DFT results

Task: estimate the PET-OMat-S (machine-learned potential) result for HfTa3W4 (P4/mmm).
Answer: single-crystal elastic constant C44 49.88 GPa, isotropic Poisson ratio (VRH) 0.383, polycrystalline P-wave velocity 4.059 km/s, transverse elastic wave velocity in the polycrystal 1.769 km/s and Debye temperature from elastic constants 229.5 K

Q: What does PBEsol+DMFT give for BCFeHf (P4/nmm, No. 129) (remark: not the ground state)?
A: The largest screened d-shell local moment in the paramagnetic phase is 0.783 μB, the max. instantaneous d moment is 1.869 μB and the quasiparticle mass renormalization is 2.021.

Q: What does r2SCAN+rVV10 give for Bi₂ScSe₄ (R-3m, No. 166)?
A: The N(E) within ~0.2 eV of EF is 0.436 states/eV per atom.

Task: estimate the HSE06 hybrid DFT result for YTaBi2O8 (Cmm2).
Answer: calculated energy band gap 0.95 eV

Task: estimate the r2SCAN+D3(BJ) result for strontium indate (SrIn₂O₄) (C2/m, No. 12) (on the lattice of SrBi2O4).
Answer: average nearest-neighbor distance ⟨dNN⟩ 2.169 Å and avg. NN distance at the In site (4 neighbors) 2.212 Å

Task: estimate the RS-DDH result for YInOSe2 (P4/nmm).
Answer: calculated energy band gap 1.48 eV

Q: What does RPA@r2SCAN give for CdAlSbS (R3m)?
A: The ΔHf is -0.63 eV/atom.

Task: estimate the rev-vdW-DF2 result for MoTaS2Se2 (P-6m2) (+1.6% biaxial strain in the (0001) plane).
Answer: cell volume per atom 20.4 Å³ per atom

Q: What does DFT (PBEsol) give for VGaF3 (Pm-3m) (+2% biaxial strain in the (001) plane, other dimensions held)?
A: The calculated energy band gap is 0.00 eV.

Q: What does TASK give for Au₂CaGeS₂Se₂ (C2, No. 5) (-1.2% biaxial strain in the (100) plane)?
A: The calculated smallest direct gap is 2.301 eV.

Q: What does vdW-DF-cx give for C₁₂H₁₀Cl₂ZnN₂O₄ (P-1, No. 2) (on the lattice of C12H10Cl2HgN2O4)?
A: The hole eff. mass (directional harmonic avg.) is 3.986 m₀.

Task: estimate the r2SCAN+D3(BJ) result for C16H22O8 (P-1).
Answer: ΔHf -0.43 eV/atom

Task: estimate the HSE06 hybrid DFT result for Ge₂RuV₅ (P-4m2, No. 115) (-0.8% uniaxial strain along [100]).
Answer: cell volume per atom 12.9 Å³ per atom

Task: estimate the r2SCAN+D3(BJ)-ATM result for Ba2GaNbO6 (P4/mmm).
Answer: ΔHf -2.94 eV/atom

Q: What does r2SCAN+rVV10 give for T-phase bismuth ferrite (+3% uniaxial strain along [100])?
A: The cell volume per atom is 13.0 Å³ per atom.
Measurements on unstrained BiFeO3 (R3c) find a volume of 12.40 Å³/atom (10 K, diffraction).

Q: What does r2SCAN meta-GGA give for BaZnGa2Ge (I-4m2)?
A: The crystal density is 6.206 g/cm3, the average nearest-neighbor distance ⟨dNN⟩ is 2.800 Å, the unit-cell parameter a is 4.578 Å, the unit cell dimension c is 10.59 Å and the avg. NN distance at the Ge site (4 neighbors) is 2.656 Å.

Task: estimate the DFT (PBEsol) result for CaCl₄I₂RbV (C2, No. 5) (spins alternating (010) planes).
Answer: cell volume per atom 33.2 Å³ per atom

Task: estimate the TASK result for C12H12S4 (P21/c) (at 8 GPa).
Answer: me* 3.46 m₀

Q: What does SevenNet-l3i5 (machine-learned potential) give for AlCo₂Cu₂InTi₂ (P-4m2, No. 115) (remark: without LO-TO splitting)?
A: The highest optical phonon frequency at Γ is 297 1/cm.

Q: What does HSE06 hybrid DFT give for IO₆ScSi (P312, No. 149)?
A: The calculated energy band gap is 2.31 eV.

Q: What does DFT (PBEsol) give for Co₃NbRuTa (R3m, No. 160)?
A: The N(E) within ~0.2 eV of EF is 1.468 states/eV per atom, the spin polarisation near the Fermi level is -0.76 % and the maximum local spin moment is 0.074 μB.

Task: estimate the HSE06 hybrid DFT result for PtMn (P4/mmm) (+0.75% uniaxial strain along [100]).
Answer: E_strain 0.535 meV/atom and uniaxial stress σ (positive in tension) 1.229 GPa

Q: What does HSE06 hybrid DFT give for CoTa₂Zn (P4/mmm, No. 123)?
A: The single-crystal elastic constant C13 is 138.4 GPa, the single-crystal elastic constant C33 is 218.3 GPa, the single-crystal elastic constant C44 is 120.1 GPa, the isotropic Poisson ratio (VRH) is 0.327, the polycrystalline P-wave velocity is 4.565 km/s and the transverse elastic wave velocity in the polycrystal is 2.312 km/s.

Task: estimate the PET-OMAD-S (machine-learned potential) result for Mg₂S₄SeZn₃ (Imm2, No. 44) (remark: without LO-TO splitting).
Answer: highest optical phonon frequency at Γ 404 1/cm

Q: What does HSE06+D3(BJ) give for Bi₆GeTe₁₀ (R-3m, No. 166) (-3.6% biaxial strain in the (0001) plane)?
A: The calculated energy band gap is 0.91 eV.

Task: estimate the r2SCAN+SOC result for BiGa₂Sr₂ (Cmmm, No. 65) (+3% biaxial strain in the (001) plane).
Answer: cell volume per atom 30.2 Å³ per atom

Q: What does r2SCAN meta-GGA give for BaSb₂Zn (P4/nmm, No. 129) (+0.8% biaxial strain in the (001) plane)?
A: The unit-cell parameter a is 4.506 Å, the unit cell dimension c is 12.10 Å, the crystal density is 6.035 g/cm3, the average nearest-neighbor distance ⟨dNN⟩ is 3.070 Å, the minimum first-shell coordination distance d_min of Ba is 3.574 Å and the distance from Ba to its farthest first-shell neighbor is 3.924 Å.
When unstrained BaSb2Zn (SrZnBi2 type, I4/mmm) is measured, the density is 6.12 g/cm³ (single crystal, X-ray density, X-ray diffraction).

Task: estimate the mBEEF result for sulfur (S) (P2₁/c, No. 14) (at 6 GPa).
Answer: calculated energy band gap 2.27 eV
In experiments on S (Fddd) at ambient pressure, the band gap is 2.65 eV (298 K).

Q: What does HSE06 hybrid DFT give for Al₂As₂In₃Sb₃ (Cm, No. 8)?
A: The unit-cell parameter a is 14.55 Å, the lattice parameter b is 4.385 Å, the unit cell dimension c is 10.77 Å, the crystal density is 5.081 g/cm3, the average nearest-neighbor distance ⟨dNN⟩ is 2.607 Å and the lattice parameter β (conventional cell) is 119.6 °.

Q: What does r2SCAN meta-GGA give for Ba₃O₉Ti₂Zr (Amm2, No. 38) (at 6 GPa)?
A: The distance from Zr to its farthest first-shell neighbor is 2.090 Å and the volumetric change is -3.197 %.

Q: What does HSE06 hybrid DFT give for In3GaPAs3 (P3m1) (+1.5% biaxial strain in the (0001) plane)?
A: The calculated energy band gap is 0.49 eV.

Q: What does GW (G₀W₀@PBEsol) give for AsKSn (P6₃mc, No. 186) (-1% biaxial strain in the (10-10) plane)?
A: The calculated energy band gap is 0.51 eV.
As measured, unstrained AsKSn (P63mc) has a band gap of 0.65 eV (powder, diffuse reflectance).